Simulation summary

rock-salt HLi by MS2 => isotropic shear modulus 46.5 GPa, Young's modulus (isotropic average) 99.6 GPa, Poisson's ratio (polycrystalline average) 0.0695, single-crystal elastic constant C12 12.7 GPa, single-crystal elastic constant C13 12.7 GPa; vs experiment: shear modulus 35.6 GPa (polycrystal, 298 K, 7Li isotope, ultrasound), Young's modulus 77.6 GPa (powder, ultrasonic pulse-echo), Poisson's ratio 0.089 (polycrystal, 298 K, 7Li isotope, Voigt average of single-crystal constants, ultrasound), C12 14.8 GPa (NaCl type, single crystal, 298 K, 7Li isotope, ultrasonic)
body-centered cubic Rb by vdW-DF-cx => isotropic shear modulus 0.957 GPa, Young's modulus (isotropic average) 2.56 GPa, Poisson's ratio (polycrystalline average) 0.338, single-crystal elastic constant C11 3.0 GPa, single-crystal elastic constant C12 2.5 GPa, single-crystal elastic constant C13 2.5 GPa; vs experiment: shear modulus 0.91 GPa (bcc, 298 K, annealed), Young's modulus 2.35 GPa (bcc, 300 K, annealed), Poisson's ratio 0.3 (bcc, 298 K), C11 2.96 GPa (single crystal, 298 K), C12 2.5 GPa (bcc, 298 K)
NiSnZr half-Heusler by MS2 => isotropic shear modulus 81.8 GPa, Young's modulus (isotropic average) 204 GPa, Poisson's ratio (polycrystalline average) 0.247, single-crystal elastic constant C11 262 GPa, single-crystal elastic constant C12 70.5 GPa, single-crystal elastic constant C13 70.5 GPa; vs experiment: shear modulus 75.1 GPa (half-Heusler, isotropic polycrystal, printed as c44, RUS), Young's modulus 187.7 GPa (half-Heusler, polycrystal, RUS), Poisson's ratio 0.262 (half-Heusler, polycrystal, RUS)
Cu2Mg Laves phase by rev-vdW-DF2 => isotropic shear modulus 37.4 GPa, Young's modulus (isotropic average) 98.9 GPa, Poisson's ratio (polycrystalline average) 0.324, single-crystal elastic constant C11 131 GPa, single-crystal elastic constant C12 74.8 GPa, single-crystal elastic constant C13 74.8 GPa; vs experiment: shear modulus 36 GPa (Voigt average from measured stiffnesses), C11 123 GPa, C12 71.7 GPa
rock-salt FLi by SCAN => isotropic shear modulus 58.9 GPa, Young's modulus (isotropic average) 142 GPa, Poisson's ratio (polycrystalline average) 0.203, single-crystal elastic constant C11 143 GPa, single-crystal elastic constant C12 47.8 GPa, single-crystal elastic constant C13 47.8 GPa; vs experiment: shear modulus 45.8 GPa (300 K, sqrt(C44(C11-C12)/2) from single-crystal constants), Young's modulus 110 GPa, Poisson's ratio 0.216 (rock salt, 295 K, adiabatic, Hill average from single-crystal constants, ultrasonic pulse), C11 119 GPa (single crystal, 298 K), C12 47.67 GPa (NaCl type, single crystal, 298 K, adiabatic)
Na in Im-3m by BEEF-vdW => isotropic shear modulus 2.22 GPa, Young's modulus (isotropic average) 6.06 GPa, Poisson's ratio (polycrystalline average) 0.365, single-crystal elastic constant C11 8.0 GPa, single-crystal elastic constant C12 7.2 GPa, single-crystal elastic constant C13 7.2 GPa; vs experiment: shear modulus 2.52 GPa (bcc), Young's modulus 6.79 GPa (bcc), Poisson's ratio 0.34, C11 7.3 GPa (cubic, single crystal, 298 K, adiabatic), C12 6.1 GPa (bcc, single crystal, 298 K)
LaAuSb2 in P4/nmm by HSEsol => isotropic shear modulus 39.2 GPa, Young's modulus (isotropic average) 101 GPa, Poisson's ratio (polycrystalline average) 0.286, single-crystal elastic constant C11 140 GPa, single-crystal elastic constant C12 58.3 GPa, single-crystal elastic constant C13 53.1 GPa
body-centered cubic K by AM05 => isotropic shear modulus 1.28 GPa, Young's modulus (isotropic average) 3.41 GPa, Poisson's ratio (polycrystalline average) 0.335, single-crystal elastic constant C11 3.9 GPa, single-crystal elastic constant C12 3.2 GPa, single-crystal elastic constant C13 3.2 GPa; vs experiment: shear modulus 0.9 GPa (Voigt-Reuss-Hill average of measured elastic constants), Young's modulus 3.4 GPa, Poisson's ratio 0.35 (bcc, polycrystal, derived from measured elastic moduli), C11 3.7 GPa (bcc, single crystal, 298 K), C12 3.14 GPa (A2, single crystal, 298 K, adiabatic)
Li in Im-3m by vdW-DF2 => isotropic shear modulus 4.31 GPa, Young's modulus (isotropic average) 11.8 GPa, Poisson's ratio (polycrystalline average) 0.366, single-crystal elastic constant C11 15.5 GPa, single-crystal elastic constant C12 14.2 GPa, single-crystal elastic constant C13 14.2 GPa; vs experiment: shear modulus 4.2 GPa (β (bcc, A2)), Young's modulus 11 GPa (bcc, 298 K), Poisson's ratio 0.35 (298 K, Hill average of elastic constants measured by nanoindentation), C11 13.5 GPa (cubic, single crystal, 298 K, adiabatic), C12 11.4 GPa (300 K)
B1 ClLi by SCAN => isotropic shear modulus 24.3 GPa, Young's modulus (isotropic average) 59.3 GPa, Poisson's ratio (polycrystalline average) 0.222, single-crystal elastic constant C11 62.1 GPa, single-crystal elastic constant C12 22.3 GPa, single-crystal elastic constant C13 22.3 GPa; vs experiment: shear modulus 19.23 GPa (rock salt, 295 K, Hill average of measured single-crystal constants, ultrasonic pulse), Young's modulus 47.97 GPa (NaCl structure, polycrystal, 298 K, Voigt-Reuss-Hill average of single-crystal constants, from single-crystal elastic constants), Poisson's ratio 0.248 (rock salt, 295 K, Hill average of measured single-crystal constants, ultrasonic pulse), C11 49.27 GPa (single crystal, 295 K), C12 22.8 GPa (NaCl structure, single crystal, 298 K, adiabatic, ultrasonic)
ScF3 in Pm-3m by LAK => isotropic shear modulus 44.1 GPa, Young's modulus (isotropic average) 115 GPa, Poisson's ratio (polycrystalline average) 0.308, single-crystal elastic constant C12 19.0 GPa, single-crystal elastic constant C13 19.0 GPa